DFT results

1. MgCuIn in Pnma: r2SCAN V_zz(Mg) 1.54 ×10²¹ V/m², EFG asymmetry parameter η at the Mg site 0.87, modulus of the magnesium nuclear quadrupole coupling e²Qq/h 7.43 MHz, position of the highest-frequency peak in the magnesium NQR spectrum 2.01 MHz, V_zz(Cu) 0.90 ×10²¹ V/m², EFG asymmetry parameter η at the Cu site 0.54
2. Tl₂CaCdCl₆ in No. 99: r²SCAN + spin-orbit coupling energy separation of the spin-split valence bands 0.00 meV, spin splitting of the conduction band 7 meV, k-linear conduction-band spin-splitting coefficient 0.21 eV Å
3. KYMo₂O₈ in No. 60: r2SCAN O 2p electron count per atom (filled states) 4.8, centroid of the occupied O 2p PDOS (E_VBM = 0) -2.02 eV
4. LuZn3GaO6 in R3m: r2SCAN r2SCAN E_g w/o SOC 2.01 eV
5. (N₂H₅)(H₂PO₄) in No. 19: r²SCAN+rVV10 electron DOS mass m_de 0.77 m_e, N_c at 300 K 1.7e+19 cm^-3, energy difference between the first and second conduction bands 1.08 eV, hole eff. mass 13 m_e, hole DOS effective mass 15 m_e, effective density of states at the valence band edge at 300 K 1.4e+21 cm^-3
6. BaFe₃Ge₂ in No. 194: r2SCAN L* 74, colour parameter a* 3, CIELAB b* (+ yellow, − blue) 7, CIELAB chroma C* 7
7. HoCo₄B in No. 191: r2SCAN shear modulus of elasticity 77.9 GPa, E 203 GPa, Poisson ratio 0.30, density 9.37 g cm⁻³, bulk modulus (K) 170 GPa, A_U 0.07
8. CsPN₂ in No. 15: r2SCAN electron effective mass m* 0.45 m_e
9. SiO2 in Fd-3m: r2SCAN V_zz(Si) 0.00 ×10²¹ V/m², V_zz(O) 10.2 ×10²¹ V/m², EFG asymmetry parameter η at the O site 0.00, modulus of the oxygen nuclear quadrupole coupling e²Qq/h 6.30 MHz, position of the highest-frequency peak in the oxygen NQR spectrum 1.89 MHz [measured: SiO2 (P41212): field gradient asymmetry = 0.125 (for O), quadrupole coupling = 5.3 MHz (for O, for ¹⁷O)]
10. Ba2Lu(BO3)2Cl in P21/m: r2SCAN first-neighbor distance r(B–O) 1.35 Å, first-neighbor distance r(Lu–O) 2.21 Å, first-neighbor distance r(Ba–O) 2.63 Å, first-neighbor distance r(Ba–Cl) 3.16 Å
11. Rb₂KMnF₆ in No. 87: HSE06 theoretical electronic band gap 3.70 eV
12. ThSi in No. 62: r2SCAN Th 6d electron count per atom (filled states) 2.9, centroid of the occupied Th 6d PDOS (E_F = 0) -2.15 eV, Th 5f electron count per atom (filled states) 0.4, centroid of the occupied Th 5f PDOS (E_F = 0) -1.67 eV, Si 3p electron count per atom (filled states) 2.7, centroid of the occupied Si 3p PDOS (E_F = 0) -2.83 eV
13. Hf₂Rh₃Ga in No. 164: r2SCAN plasma frequency 3.33 eV, RMS Fermi velocity 2.87 ×10⁵ m/s, bulk resistivity × electron mean free path 14.0 ×10⁻¹⁶ Ω m², smallest principal plasma frequency 3.31 eV, maximum Drude plasma frequency 3.39 eV, best-axis ρλ 13.2 ×10⁻¹⁶ Ω m²
14. NdAuO₃ in No. 57: r2SCAN (remark: 4f levels left out) energy above hull (E_hull) 0.0 meV per atom, density 8.91 g cm⁻³, ΔE_f with SOC -2.039 eV atom⁻¹
15. Au₂SiBi in No. 166: r2SCAN B_0 100 GPa
16. Mg₂InN in No. 166: r2SCAN B_0 67 GPa